Computed values

| formula | space group | case | theory | calculated smallest direct gap [eV] | experimental value |
|---|---|---|---|---|---|
| Cd3ZnTe2Se2 | Pm | -2.25% biaxial strain in the (001) plane | HSE06 | 1.343 | - |
| AlGa2N3 | Cc | -1.5% uniaxial strain along [100], other dimensions held | PBE0@PBE | 4.546 | AlGa2N3 (alloy, P63mc): band gap = 4.09 eV (film, photoluminescence peak) |